* tetragonal Ba2O6TaTi (space group P4/mmm), +1% (001) biaxial strain: MACE-MPA-0 (machine-learned potential) E_strain 2.619 meV/atom, average in-plane stress (tensile positive) 2.990 GPa
* tetragonal CdMg2O4Zn (space group P4mm): AM05 harmonic average of the effective mass of holes over crystal directions 0.724 m_0
* CdBi2SnS6, sheet: PET-MAD-S 1.6 (machine-learned potential) ΔH_f -0.35 eV atom⁻¹
* YScAlN3 (space group Imm2): MACE-MPA-0 (machine-learned potential) ΔH_f -1.44 eV atom⁻¹
* cubic osmium diselenide (space group Pa-3), -1.2% (001) biaxial strain: DFT-PBEsol mass density 11.23 g/cm3, mean nearest-neighbour distance 2.447 Å, shortest Os–X distance (X in the first shell) 2.447 Å, largest Os–ligand distance in the first coordination shell 2.465 Å, perpendicular strain ε_⊥ along the (001) normal 0.521 %
* monoclinic Ge2PdPt3Si2 (space group Pm), +1.6% axial strain in the [100] direction: PET-OMAD-S (machine-learned potential) average volume per atom 15.5 Å³ per atom
* TiSTe, sheet: DFT-r2SCAN (remark: doubtful) vacuum work function 5.06 eV
* tetragonal cadmium fluoride (space group P42/mnm), +2.4% (001) biaxial strain: PBE0@PBE calculated E_g 5.67 eV [measured: unstrained CdF2 (Fm-3m): band gap 8.0 eV (approximate value)]
* LiRh2Sn (space group Fm-3m): DFT-r2SCAN DOS within ~0.2 eV of E_F 0.287 states/eV per atom, mean Fermi velocity ⟨v_F⟩ 7.725 10⁵ m/s
* trigonal Ag2Al3Co (space group P3m1), -3% axial strain in the [1-100] direction: DFT-PBE average volume per atom 15.3 Å³ per atom
* tetragonal Cd2SSe (space group P-4m2), +2% axial strain in the [100] direction: PET-OMat-S (machine-learned potential) average volume per atom 28.1 Å³ per atom
* tetragonal CdHgS2 (space group P-4m2): PET-OMat-S (machine-learned potential) average volume per atom 26.6 Å³ per atom
* MnP-type GeNi: PET-OMAD-S (machine-learned potential) average volume per atom 13.1 Å³ per atom [measured: volume 13.40 Å³/atom (diffraction)]
* rhombohedral Pb2SSe (space group R3m): DFT-PBE average volume per atom 38.6 Å³ per atom
* tetragonal Ag5Cd4Mg (space group P4/mmm): DFT-r2SCAN DOS within ~0.2 eV of E_F 0.241 states/eV per atom
* face-centered cubic gold: DFT (LDA) DOS within ~0.2 eV of E_F 0.292 states/eV per atom, mean Fermi velocity ⟨v_F⟩ 13.13 10⁵ m/s